DFT results

According to r2SCAN+rVV10, tetragonal tungsten(VI) oxide (P4/ncc, #130) has a volume per atom of 13.3 Å3/atom. In the lab, it shows a volume of 13.74 Å³/atom (diffraction).
At the r2SCAN+rVV10 level, MnTlCs₂Cl₆ (P4/mmm, #123) shows a maximum local magnetic moment of 4.18 μ_B, a μ_0M_s of 0.00 T, an absolute spin polarisation at the Fermi level of 0.00 % and an energy by which FM order is favored over the best competing order of -11 meV per magnetic atom.
According to r2SCAN, the (0001) surface of MoRe4C3 (P-6m2) has a surface energy σ of 3.68 J m⁻².
At the r2SCAN+rVV10 level, In5AsP4 (I-4) shows a crystal density of 4.94 g/cm3, a ΔE vs. competing phases of 1 meV per atom and a cohesion energy of 3.40 eV/atom.
At the r2SCAN level, a GeTc₂O₆(101̄1) slab (P3̄1m, #162) shows a surface energy σ of 1.25 J m⁻².
At the a learned potential, on a structure that the potential relaxed and DFT didn't level, Al₅CrHf₁₂C₆ (P6̄2m, #189) shows an equilibrium volume V0 from ML force field relaxation only (no DFT relaxation) of 16.54 Å3/atom, a MLIP formation energy (MLIP-relaxed structure, no DFT relaxation) of -0.700 eV/atom and a MLIP energy above competing phases (MLIP-relaxed structure, no DFT relaxation) of 77 meV per atom.
According to r2SCAN+rVV10, Rh2MnSi (Fm-3m) has an enthalpy of formation of -0.75 eV/atom.
At the r2SCAN level, LiAl₃B₆O₁₆H₄ (R3m, #160) shows an enthalpy of formation of -2.43 eV/atom.
At the r2SCAN level, the (10-10) surface of Na3VO4 (P63mc) shows a VBM depth below vacuum of 5.16 eV.
At the r2SCAN level, Rh₂Co (R3̄m, #166) shows an elastic shear modulus of 122 GPa and a modulus of elasticity of 315 GPa.
According to r2SCAN, V₃Nb₂Ge (R3̄m, #166) has a crystal density of 7.59 g/cm3, a cohesion energy of 5.40 eV/atom and a total density of states (TDOS) at EF of 0.92 per eV per atom.
According to r2SCAN, Mo₄HfC₅ (I4/m, #87) has a magnetic moment per atom of 0.00 Bohr magnetons per atom.